Calculated properties

1. LiBO2 (lithium metaborate) (space group P4_12_12, tetragonal): HSE06 volume 7.2 Å³/atom; vs observed: LiBO2 (P21/c): volume = 9.26 Å³/atom (diffraction)
2. Lu2O5Se2Ti2 (space group Cmmm, orthorhombic): r2SCAN volume 17.2 Å³/atom
3. Al4CeRu5 (space group C2/m, monoclinic), spin-unpolarized: r2SCAN volume 14.5 Å³/atom
4. Pr2O2Se (praseodymium oxyselenide) (space group Amm2, orthorhombic): PBE volume 21.8 Å³/atom; vs observed: Pr2O2Se (P-3m1): volume = 19.57 Å³/atom (diffraction)
5. CeCs2I6Li (space group Fm-3m, cubic): r²SCAN+U volume 45.4 Å³/atom
6. Hf2Mn2O13Ta3 (space group C2/m, monoclinic): PBE volume 13.7 Å³/atom
7. GeNiSe (space group P2_13, cubic): PBE volume 16.7 Å³/atom
8. HfNbMo (space group P4122): PBE volume 19.0 Å³/atom
9. U2TiO6 (space group P2/c): r2SCAN volume 12.6 Å³/atom
10. alpha-strontium monouranate: r2SCAN volume 13.7 Å³/atom
11. W2Co5Al3 (space group I4/m): r2SCAN volume 12.4 Å³/atom
12. B6Ta2Ti (space group P6/mmm, hexagonal): PBE volume 9.0 Å³/atom
13. CsH2O3V (space group Cmcm, orthorhombic): r²SCAN+U+rVV10 volume 12.4 Å³/atom
14. Cu2HgS2 (space group Amm2): r2SCAN volume 19.1 Å³/atom
15. Cs4Co2Fe2O9 (space group P-3): r2SCAN volume 21.0 Å³/atom
16. Heusler Au2InY: r2SCAN volume 21.0 Å³/atom; vs observed: volume = 20.47 Å³/atom (diffraction)